Simulation summary

GaInScN₃ [C2/c] by PET-OMat-S (machine-learned potential) → G_VRH 103.6 GPa, polycrystalline Young's modulus (Hill) 259.5 GPa, Γ-point frequency of the computational cell's topmost phonon branch 604.8 1/cm, ΔE vs. Imm2 order 0.786 meV per atom
Ge-I by DFT-PBEsol → cell length a 5.687 Å, ρ_calc 5.246 g cm⁻³, ⟨d_NN⟩ 2.462 Å [measured: a = 5.658 Å (diamond, table headed low temperature), density 5.32 g/cm³ (diamond, 298 K)]
RuTiBa₂O₆ [P4/mmm] by SevenNet-0 (machine-learned potential) (remark: without LO-TO splitting) → highest phonon wavenumber at q = 0 (without LO–TO splitting) 608 1/cm
Hg₅SeTe₄ [I4/mmm] by WC (remark: doubtful: it includes the strain energy of another functional's geometry) → E_f -0.05 eV/atom
In₂Zn₃Te₆ [P3m1] by SevenNet-l3i5+D3(BJ) (machine-learned potential) → G_VRH 10.45 GPa, polycrystalline Young's modulus (Hill) 28.76 GPa, C11 58.89 GPa, C12 32.47 GPa, C13 24.02 GPa, C33 69.94 GPa
HfO2 [P42/nmc] by DFT-PBE → volume per atom 11.3 Å³/atom [measured: HfO2 (P21/c): volume 11.53 Å³/atom (diffraction)]
ZrSi₃C₄ [P3m1] by DFT-PBEsol → hole effective mass (harmonic mean over directions) 0.213 mₑ
Al₂In₂BN₅ [R3m], pressure: 3 GPa by DFT-PBE → volume per atom 11.6 Å³/atom
AlNb₃C₂N₂ [Cm] by DFT-PBEsol → E_f -0.58 eV/atom
TiSnS4 [P-3m1], -2.4% biaxial strain in the (0001) plane by PBE+D3(BJ) → volume per atom 19.7 Å³/atom
MgZn4CdTe6 [C2] by rSCAN (remark: doubtful: it includes the strain energy of another functional's geometry) → E_f -0.63 eV/atom
YAlN2 [P-6m2] by RPBE (remark: doubtful: the gap is so narrow that the bands may be inverted) → hole effective mass (harmonic mean over directions) 0.152 mₑ
Sc5InN6 [C2/m], +1% biaxial strain in the (001) plane by DFT-PBE → strain energy 2.585 meV per atom, mean in-plane stress σ_∥ (positive = tensile) 3.615 GPa
Ti₃Se₅S, 2D slab by DFT-PBE → cell length a 6.091 Å, ⟨d_NN⟩ 2.500 Å, thickness excluding van der Waals radii 3.121 Å, distance from titanium to the closest atom in its first coordination shell 2.418 Å, d_max from Ti to its first coordination shell 2.579 Å
PdNi7 [C2/m] by DFT-PBEsol → density of states within about 0.2 eV of the Fermi energy 1.613 states/eV per atom, spin polarization near the Fermi level -79.08 %, maximum spin magnetic moment on a single atom 0.712 μB
SnInLi₂ [Fm3̄m], pressure: 8 GPa by DFT-PBEsol (remark: without LO-TO splitting) → highest phonon wavenumber at q = 0 (without LO–TO splitting) 357 1/cm